- zincblende boron phosphide, at a pressure of 10 GPa: PET-OMAD-S (machine-learned potential) (remark: without LO-TO splitting) highest Γ-point phonon frequency 841 cm⁻¹; vs experimental value: BP (zinc blende, F-43m) at ambient pressure: highest zone-centre phonon = 794 cm⁻¹ (300 K, Raman scattering)
- AgCuAl [P3m1, no. 156]: EAM (force field) (remark: without LO-TO splitting) highest Γ-point phonon frequency 260 cm⁻¹
- rocksalt scandium nitride [Fm-3m, no. 225]: GGA-PBEsol (remark: without LO-TO splitting) highest Γ-point phonon frequency 304 cm⁻¹; vs experimental value: ScN (Fm-3m): highest zone-centre phonon = 340.7 cm⁻¹ (film, spectroscopic ellipsometry)
- zinc-blende AlAs [F-43m], +1.5% biaxial strain in the (110) plane, other dimensions held: GGA-PBEsol (remark: without LO-TO splitting) highest Γ-point phonon frequency 344 cm⁻¹; vs experimental value: unstrained AlAs (zinc blende, F-43m): highest zone-centre phonon = 363 cm⁻¹ (Raman)
- CaF2-type platinum dialuminide, (110) plane strained biaxially by +1.5%: MEAM (force field) (remark: without LO-TO splitting) highest Γ-point phonon frequency 408 cm⁻¹
- Pd2Cd3 [P-3m1]: LDA (remark: without LO-TO splitting) highest Γ-point phonon frequency 200 cm⁻¹
- calcite calcium carbonate: GGA-PBEsol (remark: without LO-TO splitting) highest Γ-point phonon frequency 1431 cm⁻¹; vs experimental value: CaCO3 (calcite, R-3c): highest zone-centre phonon = 1440 cm⁻¹ (powder, film, micro-Raman)
- Pb2CdS3 [P-3m1, no. 164]: PET-OMAD-S (machine-learned potential) (remark: without LO-TO splitting) highest Γ-point phonon frequency 226 cm⁻¹
- delafossite silver indium oxide [R-3m, no. 166], at a pressure of 20 GPa: GGA-PBEsol (remark: without LO-TO splitting) highest Γ-point phonon frequency 709 cm⁻¹; vs experimental value: AgInO2 (3-layer polytype, R-3m) at ambient pressure: highest zone-centre phonon = 614 cm⁻¹ (powder, Raman)
- NbTiMo2 [Cmmm, no. 65]: PET-OMat-S (machine-learned potential) (remark: without LO-TO splitting) highest Γ-point phonon frequency 222 cm⁻¹
- TiCu2Al [P4mm, no. 99]: PET-OMAD-S (machine-learned potential) (remark: without LO-TO splitting) highest Γ-point phonon frequency 300 cm⁻¹
- hcp strontium: CHGNet 0.3.0 (machine-learned potential) (remark: without LO-TO splitting) highest Γ-point phonon frequency 87 cm⁻¹
- NbCu [P6_3/mmc, no. 194]: GGA-PBEsol (remark: without LO-TO splitting) highest Γ-point phonon frequency 337 cm⁻¹
- magnesium orthosilicate (Mg2SiO4) [Fd-3m, no. 227], at a pressure of 2.5 GPa: GGA-PBEsol (remark: without LO-TO splitting) highest Γ-point phonon frequency 822 cm⁻¹; vs experimental value: Mg2SiO4 (Fd-3m) at ambient pressure: highest zone-centre phonon = 834 cm⁻¹ (Raman)
- L10 NiCu: GGA-PBE (remark: without LO-TO splitting) highest Γ-point phonon frequency 300 cm⁻¹
- cubic cobalt diselenide: GGA-PBEsol (remark: without LO-TO splitting) highest Γ-point phonon frequency 266 cm⁻¹